DFT results

We ran PBE+D3(BJ) on GaP (+4.5% [110]/[001] shear strain) and found that its reciprocal of the direction-averaged inverse hole effective mass is 0.221 mₑ, its E(ε) − E(0) is 8.340 meV per atom and its τ is 2.913 GPa. Experiment gives unstrained GaP (F-43m) a hole mass of 0.5 m_e (298 K).
We ran PET-OMat-S (machine-learned potential) on Ir4Mo2NbTaSi4 (Pm, No. 6) (under biaxial strain of -2.4% in the (001) plane) and found that its cell volume per atom is 14.3 Å³ per atom.
We ran PBEsol on Zn2HgBeTe4 (Pm, No. 6) and found that its cell volume per atom is 27.9 Å³ per atom.
When TiLaRbO4 (I4mm, No. 107) is calculated with PBEsol, the cell volume per atom is 16.2 Å³ per atom.
When CuAu-ordered AlGaN2 (P-4m2, No. 115) (under biaxial strain of -1% in the (110) plane) is calculated with HSE06@PBE, the computed band-gap energy is 4.00 eV.
We ran PBEsol on In2Sc5N7 (C2/m, No. 12) and found that its formation enthalpy is -1.42 eV per atom.
We ran PBEsol on NbW3O8 (Cmmm) (+4.5% uniaxial strain along [001]) (remark: doubtful: the cells may differ in a second way, such as a distortion that only some of them made, so their differences needn't come from the stated change) and found that its average strain perpendicular to the loading direction is -1.367 %.
When MgZnSn2O6 (R3) (+3.6% biaxial strain in the (0001) plane) is calculated with SevenNet-0 (machine-learned potential), the cell volume per atom is 12.3 Å³ per atom.
We ran MACE-MPA-0 (machine-learned potential) on SnMg2GeO6 (R3, No. 146) and found that its cell volume per atom is 10.8 Å³ per atom.
We ran PBEsol on TlGaBi2 (P4/mmm) and found that its cell volume per atom is 27.0 Å³ per atom.
We ran PET-OMAD-S (machine-learned potential) on L12 Al3Lu (remark: without LO-TO splitting) and found that its maximum zone-center phonon frequency (no LO-TO splitting) is 256 1/cm.
We ran PET-OMat-S (machine-learned potential) on InBiGe2P4 (I-4) (remark: without LO-TO splitting) and found that its maximum zone-center phonon frequency (no LO-TO splitting) is 324 1/cm.
When Y3Ga2ScN6 (C2/m, No. 12) is calculated with r²SCAN (remark: doubtful), the average electron effective mass is 0.37 mₑ.
We ran GW (G₀W₀@LDA) on antifluorite Be2C and found that its computed minimum direct band gap is 5.418 eV.
We ran PBEsol on Pd3CoSiGe3 (Pm, No. 6) and found that its formation enthalpy is -0.49 eV per atom.
When cubic SnP is calculated with PBE, the formation enthalpy is -0.03 eV per atom.
We ran PBEsol on α-Sr2VO4 (I4/mmm) and found that its electronic DOS in a window of about ±0.2 eV centered on the Fermi energy is 0.325 states/eV per atom, its electron spin polarization in an energy window around E_F is 82.52 % and its highest spin magnetic moment among all atomic sites is 0.588 μB.
We ran CHGNet 0.3.0 (machine-learned potential) on Cr2Te3 (P-31c, No. 163) (under biaxial strain of +1% in the (0001) plane) and found that its E(ε) − E(0) is 0.452 meV per atom and its mean in-plane stress (negative in compression) is 0.281 GPa.
When CdCaF4 (P4/mmm, No. 123) (+1.6% biaxial strain in (100), no Poisson relaxation) is calculated with revPBE, the average electron effective mass is 0.54 mₑ.
We ran PBE on orthorhombic tridymite (SiO2) (C222_1, No. 20) and found that its cell volume per atom is 14.8 Å³ per atom. When it is measured, the volume is 15.08 Å³/atom (diffraction).
We ran PET-OMat-S+D3(BJ) (machine-learned potential) on Zr3HfSSe7 (P3m1, No. 156) and found that its formation enthalpy is -1.39 eV per atom.
We ran revPBE on RuHfSr2O6 (I4/m, No. 87) (+2.4% uniaxial deformation along [110]) and found that its computed band-gap energy is 0.00 eV.
When CsBaSb4 (Pm) (+0.5% biaxial strain in the (100) plane) is calculated with PBE, the largest Ba–ligand distance in the first coordination shell is 4.338 Å and the ε_⊥ (normal to the (100) plane) is -0.393 %.
We ran r²SCAN on WC-type NbN (P-6m2, No. 187) (under biaxial strain of -2.4% in the (10-10) plane) and found that its electronic DOS in a window of about ±0.2 eV centered on the Fermi energy is 0.094 states/eV per atom, its E(ε) − E(0) is 31.10 meV per atom and its mean in-plane stress (negative in compression) is -19.59 GPa.
When TeSe11 (C2, No. 5) is calculated with PBE+D3(BJ), the a is 14.14 Å, the lattice constant b is 8.144 Å, the cell length c is 5.207 Å, the calculated density is 5.517 g/cm3, the nearest-neighbor distance averaged over all atoms is 2.464 Å and the conventional unit cell angle β is 90.22 deg.
We ran MACE-MPA-0 (machine-learned potential) on LaBiFe2O6 (R3) and found that its Voigt–Reuss–Hill shear modulus is 56.99 GPa, its E_VRH is 147.1 GPa, its elastic stiffness c11 is 238.7 GPa, its elastic stiffness c12 is 121.6 GPa, its elastic stiffness c13 is 58.91 GPa and its elastic stiffness c33 is 150.9 GPa.
We ran PBEsol on Ga4InPSb4 (R3m, No. 160) (under biaxial strain of +1% in the (10-10) plane) and found that its cell volume per atom is 28.4 Å³ per atom.
We ran HSE06@PBE on demicheleite-(Br) (BiSBr) (Pnma, No. 62) (+1.2% uniaxial deformation along [010]) and found that its computed minimum direct band gap is 2.769 eV. When BiSBr (Pnma) is measured, the smallest direct gap is 2.03 eV (film, photothermal deflection spectroscopy).
We ran PET-OMAD-S (machine-learned potential) on CuPt-ordered GaInSb2 (+1% uniaxial deformation along [0001]) and found that its E(ε) − E(0) is 0.785 meV per atom and its σ (uniaxial, tension positive) is 0.769 GPa.
We ran rSCAN on HfSiO4 (Pmmm, No. 47) (at a pressure of 5 GPa) and found that its average electron effective mass is 0.65 mₑ.
We ran PBEsol on ZnMgGe2O6 (Cm, No. 8) (fixed MgZnSi2O6 cell) and found that its nearest-neighbor distance averaged over all atoms is 1.775 Å and its average Ge-site bond length (4 nearest neighbors) is 1.754 Å.
We ran PBEsol on Ga4AsSb3 (R3m, No. 160) and found that its formation enthalpy is -0.15 eV per atom.